Q: What does r2SCAN+D4 give for VCl5 (space group C2/m)?
A: The heat of formation is -1.25 eV atom⁻¹.

Task: estimate the r²SCAN result for NiOsSb4 (space group P2/m) (remark: the magnetic order is undecided).
Answer: magnetic moment per atom 0.00 μ_B/atom

Q: What does r2SCAN+rVV10 give for WMo2Te6 (space group Cm)?
A: The heat of formation is -0.22 eV atom⁻¹.

Task: estimate the r2SCAN+rVV10 result for Cs3TlBr6 (space group R-3c).
Answer: cell volume per atom 38.2 Å³ per atom

Q: What does r²SCAN give for Li3Ca3SbAs2 (space group P-62m)?
A: The D_calc is 3.46 g/cm3, the energy relative to competing phases is 4 meV/atom and the energy of cohesion is 3.33 eV atom⁻¹.

Q: What does r2SCAN+U+rVV10 give for Mn(HCO3)2 (space group C2/c)?
A: The heat of formation is -1.48 eV atom⁻¹.

Task: estimate the GGA-PBE result for TiV2Si (space group P42/mmc).
Answer: D_calc 5.36 g/cm3, energy relative to competing phases 94 meV/atom, energy of cohesion 5.56 eV atom⁻¹ and electronic density of states at the Fermi level N(EF) 1.67 per eV per atom

Q: What does HSE give for MgGa2S4 (space group I-4)?
A: The calculated band-gap energy is 3.84 eV.

Q: What does r2SCAN+rVV10 give for Cu3PSeS3 (space group P21)?
A: The calculated band-gap energy is 1.12 eV.
When Cu3PSeS3 (Pmn21) is measured, the band gap is 2.06 eV (photoelectrochemical analysis).

Task: estimate the GGA-PBE result for CeOs2Ir2B4 (space group P4_2).
Answer: highest magnetic moment on any atom 0.31 μ_B, saturation magnetisation μ_0M_s 0.03 T, absolute spin polarisation at the Fermi level 55 % and ferromagnetic stabilization energy relative to the lowest competing magnetic order 1 meV per magnetic atom

Q: What does r²SCAN give for BaZnGa (space group P63/mmc)?
A: The D_calc is 5.26 g/cm3, the energy relative to competing phases is 46 meV/atom, the energy of cohesion is 2.49 eV atom⁻¹ and the electronic density of states at the Fermi level N(EF) is 0.81 per eV per atom.

Q: What does GGA-PBE give for Ca3BN3 (space group P4/mmm)?
A: The magnetic moment per atom is 0.00 μ_B/atom.